{"compound": "Ca2AlGeAs", "space_group": "P21/m", "method": "SevenNet-0 (machine-learned potential)", "volume [Å³/atom]": 25}
{"compound": "LaAuO", "space_group": "R-3m", "method": "DFT-LDA", "hole mass (harmonic mean over directions) [m_e]": 1.135}
{"compound": "ordered Ga₀.₆₂₅Al₀.₃₇₅Sb", "space_group": "Amm2, #38", "system": "neutral vacant Ga site (site 2 of 3), 32-atom cell, from the pure elements", "method": "HSE06 hybrid DFT", "remark": "doubtful: it includes the strain energy of another functional's geometry", "formation energy [eV]": 3.1}
{"compound": "Hf₄RuRh₃(1 0 0)", "space_group": "I4/mmm, #139", "system": "11.3 Å film", "method": "HISS", "density of states within about 0.2 eV of the Fermi level [states/eV per atom]": 0.423}
{"compound": "Al5As2Sb3", "space_group": "Cm", "system": "neutral Al vacancy (site 5 of 5), 70-atom cell, from the pure elements", "method": "HSE06 hybrid DFT", "remark": "doubtful: it includes the strain energy of another functional's geometry", "formation energy [eV]": 3.7}
{"compound": "Ta₂CrSe₄Te₂", "space_group": "P3m1, #156", "method": "DFT (PBEsol)", "remark": "not the ground state; doubtful: it includes the strain energy of another functional's geometry", "formation energy [eV/atom]": -0.5}
{"compound": "Mg₂Hg₅Te₇", "space_group": "Cm, #8", "method": "PBE0", "calculated widest gap near the Fermi level [eV]": 0.943, "calculated gap between filled and empty levels [eV]": 0.943}
{"compound": "Mg₆RhAg₂", "space_group": "P-3m1, #164", "system": "neutral Rh antisite on the Ag site, 36-atom cell", "method": "HSE06 hybrid DFT", "density of states within about 0.4 eV of the Fermi level [states/eV per atom]": 0.317}
{"compound": "Cs₄CdNi₃F₁₂", "space_group": "R-3m, #166", "system": "Al-for-Ni substitution (site 1 of 2), 1 in 6", "method": "r2SCAN+rVV10", "net spin moment of the cell [μB]": 9, "largest spin moment on one atom [μB]": 1.732}
{"compound": "La₃Pt₂Cu₂Ge₄", "space_group": "Immm, #71", "system": "neutral La self-interstitial, 33-atom cell", "method": "EV93", "density of states within about 0.4 eV of the Fermi level [states/eV per atom]": 0.531}
{"compound": "Pb2CdS3", "space_group": "Immm", "system": "neutral Cd vacancy, 30-atom cell, from the pure elements", "method": "HSE06 hybrid DFT", "remark": "doubtful: it includes the strain energy of another functional's geometry", "formation energy [eV]": 2.7}
{"compound": "BeZn₄Se₃Te₂", "space_group": "Imm2, #44", "method": "PET-OMAD-S+D3(BJ) (machine-learned potential)", "formation energy [eV/atom]": -0.5}
{"compound": "FePdSb₄(0 1 0)", "space_group": "P2₁/c, #14", "system": "9.5 Å film", "method": "WC", "remark": "doubtful: the cells may differ in a second way, such as a distortion that only some of them made, so their differences needn't come from the stated change", "work function [eV]": 4.3}
{"compound": "RuPd₂NiGe₂(0 0 1)", "space_group": "P4₂/nmc, #137", "system": "12.7 Å film", "method": "HSE06 hybrid DFT", "remark": "doubtful: it includes the strain energy of another functional's geometry", "surface energy [J/m2]": 1.3}
{"compound": "Cs2PdS2", "space_group": "Immm", "system": "(010) surface, 18.4 Å film", "method": "DFT-LDA", "calculated smallest direct gap [eV]": 0.662}
{"compound": "NaLi4NBr2", "space_group": "R-3m", "system": "(11-20) surface, 7.6 Å film", "method": "HSE12s", "electron affinity [eV]": 1.9}
{"compound": "CaMgP", "space_group": "I4/mmm", "system": "neutral Mg vacancy, 30-atom cell, from the pure elements", "method": "r2SCAN meta-GGA", "formation energy [eV]": 0.8}
{"compound": "HfTiNi₂Si₂(11-20)", "space_group": "R3m, #160", "system": "7.9 Å film", "method": "r2SCAN meta-GGA", "electron affinity [eV]": 3.9}
{"compound": "TaMo₃Se₆Te₂", "space_group": "Cm, #8", "system": "neutral vacant Te site (next to 1 Mo and 2 Ta), 24-atom cell, from the pure elements", "method": "r2SCAN meta-GGA", "remark": "doubtful: it includes the strain energy of another functional's geometry", "formation energy [eV]": 1.8}
{"compound": "cubic MgO₂", "system": "Ca-for-Mg substitution, 1 in 16", "method": "WC", "calculated widest gap near the Fermi level [eV]": 3.771, "calculated gap between filled and empty levels [eV]": 3.771, "experiment": "MgO2 (Pa-3): optical gap = 4.41 eV (nanostructure, UV-Vis absorption)"}
{"compound": "Nb5Ru", "space_group": "P4/mmm", "system": "(110) surface, 6.8 Å film", "method": "r2SCAN+D3(BJ)", "surface energy [J/m2]": 2.9}
{"compound": "MgLaAu₄Zn₂(10-10)", "space_group": "R-3m, #166", "system": "5.1 Å film", "method": "DFT (PBEsol)", "density of states within about 0.2 eV of the Fermi level [states/eV per atom]": 0.565}
{"compound": "YbHg2", "system": "(11-20) film, about 10 Å thick, with Ag for the outermost Hg", "method": "DFT (PBEsol)", "remark": "doubtful", "density of states within about 0.2 eV of the Fermi level [states/eV per atom]": 1.401}
{"compound": "YPtP", "space_group": "P-6m2", "system": "(11-20) surface, 10.2 Å film", "method": "DFT-LDA", "work function [eV]": 4.4}
{"compound": "Li2YO6I", "space_group": "R-3", "system": "(11-20) surface, 5.1 Å film", "method": "r2SCAN meta-GGA", "ionization potential [eV]": 6.3}
{"compound": "Ta2Nb5Rh", "space_group": "I4/mmm", "system": "neutral Ta vacancy, 32-atom cell", "method": "DFT-LDA", "density of states within about 0.4 eV of the Fermi level [states/eV per atom]": 0.943}
{"compound": "LaY₂In(1 0 0)", "space_group": "I-4m2, #119", "system": "7.1 Å film", "method": "HSE06 hybrid DFT", "remark": "doubtful: it includes the strain energy of another functional's geometry", "surface energy [J/m2]": 0.9}
{"compound": "TiW₂Mn(1 0 0)", "space_group": "P4/nmm, #129", "system": "4.3 Å film", "method": "r2SCAN meta-GGA", "remark": "doubtful", "surface energy [J/m2]": 2.6}
{"compound": "WRh2Co", "system": "(100) film, about 8 Å thick ({0001} on the underlying hexagonal axes), with Cu for the outermost Co", "method": "r2SCAN meta-GGA", "remark": "doubtful: a missing or small moment may come from starting with too little spin, or none", "density of states within about 0.2 eV of the Fermi level [states/eV per atom]": 0.706}
{"compound": "ScAu₃(1 0 0)", "space_group": "Pmmn, #59", "system": "4.8 Å film", "method": "HSE06 hybrid DFT", "remark": "doubtful: it includes the strain energy of another functional's geometry", "surface energy [J/m2]": 1.0}
{"compound": "Y₈C₄Bi", "space_group": "C2/m, #12", "system": "neutral vacant Y site (site 4 of 4), 26-atom cell, from the pure elements", "method": "DFT-LDA", "remark": "doubtful: it includes the strain energy of another functional's geometry", "formation energy [eV]": 3.5}
{"compound": "Au2Ag", "space_group": "Fddd", "method": "r2SCAN+rVV10", "density of states within about 0.4 eV of the Fermi level [states/eV per atom]": 0.283}